DFT results

ScZnInO4 in R3m by DFT-LDA => harmonic mean of the directional hole effective masses 0.830 m0
YZn3PAs2 in P-6m2, #187 by DFT (PBE) => calculated electronic band gap 0.69 eV
elpasolite Cs2LiLaCl6 in Fm-3m, #225 by PW91 => calculated electronic band gap 4.49 eV
LuTaCl8 in P2 by PBE+D3(BJ) (remark: doubtful) => harmonic mean of the directional hole effective masses 2.292 m0
Ti3Co3Ge2Si in P-6, +1.5% biaxial strain in the (10-10) plane, other dimensions held by DFT (PBEsol) (remark: doubtful) => strain energy per atom 6.657 meV per atom
MnS2 in Pnnm, #58, uniaxial strain ε = +1.5% along [100] by DFT (PBEsol) => a-axis lattice constant 4.695 Å, cell parameter along the b axis 5.475 Å, lattice parameter c 3.166 Å, crystallographic density D_x 4.858 g/cm^3, ⟨d_NN⟩ 2.210 Å, shortest S–neighbor distance in the first coordination shell 2.210 Å [measured: unstrained MnS2 (hauerite, Pa-3): density 3.46 g/cm³ (from specific gravity)]
CeCdCuO4 in I4mm, #107, uniaxial strain ε = +0.5% along [110] by SevenNet-0 (machine-learned potential) => volume per atom 12.9 Å3/atom
ZnLiAl in P4mm, #99 by SevenNet-0 (machine-learned potential) => formation energy per atom -0.05 eV/atom
moissanite-6H (SiC), (11-20) plane strained biaxially by -2.4% by PBE0@PBE => calculated direct band gap 4.806 eV [measured: unstrained SiC (3C, F-43m): smallest direct gap 6.0 eV (298 K)]
GaAl2PAs2 in I-4m2, #119, (001) plane strained biaxially by +2% by DFT (PBE) (remark: without LO-TO splitting) => highest phonon wavenumber at q = 0 (without LO–TO splitting) 391 cm⁻¹
YSc3AlInN6 in Pmm2, -0.8% uniaxial strain along [100] by DFT (PBEsol) => harmonic mean of the directional hole effective masses 0.589 m0, strain energy per atom 0.915 meV per atom, stress along the uniaxial loading direction (positive for tension) -2.989 GPa
CaVAsO6 in Cm by DFT (r2SCAN) (remark: doubtful) => harmonic mean of the directional hole effective masses 6.451 m0
Ni in Fm-3m, started as Fmmm by DFT (PBE) => net magnetization 0.66 μB per atom [measured: saturation moment per atom 0.61 μB (fcc)]
Ba2ZrTiO6 in Pmm2, #25 by DFT (r2SCAN) => formation energy per atom -3.55 eV/atom
WPtSi in Pnma, #62 by DFT (PBEsol) => volume per atom 14.3 Å3/atom
GaAl2As3 in P3m1, #156 by DFT (PBEsol) => crystallographic density D_x 4.220 g/cm^3, ⟨d_NN⟩ 2.456 Å, a-axis lattice constant 4.014 Å, lattice parameter c 9.825 Å, mean As-site bond distance (CN = 4) 2.458 Å
TaNbN in P3m1, #156 by DFT (PBE) => electronic density of states near the Fermi level (within about 0.2 eV) 0.408 states/eV per atom, mean carrier speed at the Fermi energy 6.110 10⁵ m/s, modulus of rigidity (Hill average) 120.3 GPa, Young's modulus (Voigt–Reuss–Hill average) 311.4 GPa, elastic modulus C11 423.4 GPa, elastic modulus C12 118.3 GPa
rhombohedral BaTiO3, (10-10) plane strained biaxially by -1.6% by rigid-ion Morse (force field) (remark: doubtful) => strain energy per atom 6.991 meV per atom, average in-plane normal stress (+ tensile, − compressive) -5.587 GPa
GeP2Te4 in I-4m2, at 4 GPa by DFT (PBE) => volume per atom 25.4 Å3/atom
monoclinic NaOH, uniaxial strain ε = -1% along [100] by GW (G0W0 from PBE) => calculated electronic band gap 5.66 eV
NaCl-type CaSe, uniaxial strain ε = +2.4% along [111] by DFT-LDA => static relative permittivity 12.0 [measured: unstrained CaSe (Fm-3m): static permittivity 7.8]
Hg7S5Se2 in I-4m2 by hybrid DFT (HSE06) => calculated electronic band gap 0.20 eV
scrutinyite-type SnO2 by DFT (r2SCAN) (remark: doubtful) => harmonic mean of the directional hole effective masses 2.236 m0
Ga2PAs in P3m1, #156, lattice fixed to that of In2PAs by PET-OMat-S+D3(BJ) (machine-learned potential) => bulk elastic modulus 19 GPa
HfZr2NbO8 in Pmm2, #25, (001) plane strained biaxially by +3.6%, remaining dimensions unchanged by DFT (PBE) => ⟨d_NN⟩ 2.097 Å, shortest O–neighbor distance in the first coordination shell 2.080 Å, maximum first-shell O–neighbour separation r_max 2.107 Å
PbTiSe3 in R3m by rev-vdW-DF2 => volume per atom 24.9 Å3/atom
TiSi3O8 in P3, #143, at a pressure of 1.5 GPa by DFT (PBEsol) (remark: doubtful) => m_e* 3.49 m0
FeCoMnNi in Pmmm, #47, lattice fixed to that of FeCoPtNi by DFT (PBE) => net magnetization 1.82 μB per atom [measured: unstrained FeCoMnNi (fcc, Fm-3m): saturation moment per atom 0.19 μB (as-cast, not at 0 K)]
Fe3Co3Ga2C in P4mm, #99, at a pressure of 3 GPa by DFT (PBEsol) => net magnetization 0.80 μB per atom
hexagonal MnFeP in P-62m by DFT (r2SCAN) => crystallographic density D_x 6.813 g/cm^3, ⟨d_NN⟩ 2.328 Å, a-axis lattice constant 6.106 Å, lattice parameter c 3.210 Å, mean P-site bond distance (CN = 9) 2.376 Å
GaAl4P5 in Imm2, #44 by PBEsol+D3 => harmonic mean of the directional hole effective masses 0.320 m0
tetrataenite (NiFe) by DFT-LDA => volume per atom 10.3 Å3/atom [measured: volume 11.49 Å³/atom (diffraction)]